formula, symmetry, system, theory, remark, average volume per atom [Å³/atom], experiment
YLuTa2N4O2, #42, -, MACE-MPA-0+D3(BJ) (machine-learned potential), -, 12.2, -
La4CoBiSb, #38, +3% axial strain in the [100] direction, HSE06, -, 30.7, -
Ca3ZnO, #221, -, r2SCAN, -, 22.2, -
WOs3, #59, -, HSE06, -, 14.3, -
Co10CuPd, #187, -, MACE-MPA-0 (machine-learned potential), -, 11.5, -
LiNbCoAl, #216, -, PBEsol, -, 12.9, -
platinum diselenide (PtSe2), #205, -, GFN1-xTB (tight binding), -, 20.1, PtSe2 (P-3m1): volume 20.18 Å³/atom (diffraction)
MgLa2SnO6, #148, -, SevenNet-l3i5 (machine-learned potential), -, 13.3, -
AuCu3-type UPb3, -, -, HSE06, not the ground state; doubtful: the cell isn't fully relaxed, 29.2, volume 27.49 Å³/atom (diffraction)
Li6AsSb, #187, -, HSEsol, -, 17.4, -
C20H14N2, P-1, at 2 GPa, rVV10, doubtful: the cell isn't fully relaxed, 8.1, "C20H14N2 (P-1) at ambient pressure: volume 9.28 Å³/atom (296 K, diffraction)"
Sr2AuAsO6, #12, under biaxial strain of +0.75% in the (010) plane, HSE06, -, 13.3, -
Ge2Pb9C5, #160, -, r2SCAN, -, 22.4, -
magnesium metagermanate (MgGeO3), #61, under biaxial strain of -2.25% in the (001) plane, PET-OMAD-S (machine-learned potential), -, 11.1, "unstrained MgGeO3 (C2/c): volume 10.88 Å³/atom (293 K, diffraction)"
Hf3ZrSb2As2, P-3m1, +3% biaxial strain in the (10-10) plane, r2SCAN, -, 22.5, -
Pd3In, #221, under biaxial strain of +2.4% in the (110) plane, r2SCAN, -, 16.5, -